Compound  Symmetry  Case  Functional  Remark  Theoretical VBM–CBM gap [eV]  measured
monoclinic Ag3 Bi1 S2 Te2  C2  -  HSE06 hybrid DFT  -  0.00  -
cubic copper(I) tetracyanoborate  P-43m  -  HSE06 hybrid DFT  -  4.83  -
orthorhombic Al1 As3 Ga3 P1  Pmm2  (001) in-plane biaxial strain of +1%  HSE06 hybrid DFT  -  1.83  -
tetragonal Ni1 Pd3 Pt4 Si4  I-42m  -  DFT (PBEsol)  -  0.00  -
monoclinic Au1 Cs2 Ga1 H6  Cm  -  DD-RSH-CAM  -  5.51  -
orthorhombic Ga5 In1 Si2 Sr4  Imm2  -  HSE06 hybrid DFT  -  0.00  -
monoclinic B1 F1 S1  P2_1/m  -  r2SCAN+rVV10  -  3.30  -
LiNbO3-type zinc metagermanate  R3c  -  HSE06 hybrid DFT  -  3.70  -
tetragonal Al2 Ga1 P3  I-4m2  uniaxial strain ε = +2.4% along [001]  GLLB-SC  -  2.59  -
trigonal S1 Se1 Te2 Zn4  P3m1  -  r2SCAN+D3(BJ)  -  0.99  -
tetragonal As1 La1 Ni1  I4_1md  in the LaPtAs lattice  HSE06 hybrid DFT  -  0.00  -
rhombohedral Cu1 Rb5 Sb2  R-3m  -  CAM-B3LYP  -  3.65  -
Yb2AgRu3Si4  C222  -  optB88-vdW  4f levels left out  0.00  -
Ag2B2TeS2Se  C2  -  DFT (PBEsol)  -  0.93  -
tetragonal Nb1 Sb1 W2  P4_2/mmc  -  optB88-vdW  -  0.00  -
Al2AsPSe8  C2  -  HSE06+D3(BJ)  -  1.64  -
monoclinic ordered Mg0.6Zn0.4O  C2/m  (010) in-plane biaxial strain of -0.75%  DSH  -  6.14  -
BaCaAg2Sn2  Imm2  -2.25% biaxial strain in the (100) plane  DFT (PBEsol)  -  0.00  -
tetragonal Al1 As2 B1  P-4m2  uniaxial strain ε = +1.6% along [001]  HSE06 hybrid DFT  -  1.27  -
hexagonal Al1 Pd1 Ti1  P-62m  -  HISS+SOC  -  0.00  -
Sr5MgO6  C2/m  -  MVS  -  4.03  -
trigonal Se3 Te1 Ti1 W1  P3m1  -  HSE06+D3(BJ)  -  0.00  -
BiSb3O2Se4  Cm  -  HSE06 hybrid DFT  -  0.96  -
tetragonal Cu2 O2 Sr1  I4_1/amd  uniaxial strain ε = -0.8% along [110]  HSE06 hybrid DFT  -  3.14  unstrained Cu2 O2 Sr1 (I41/amd): band gap 3.3 eV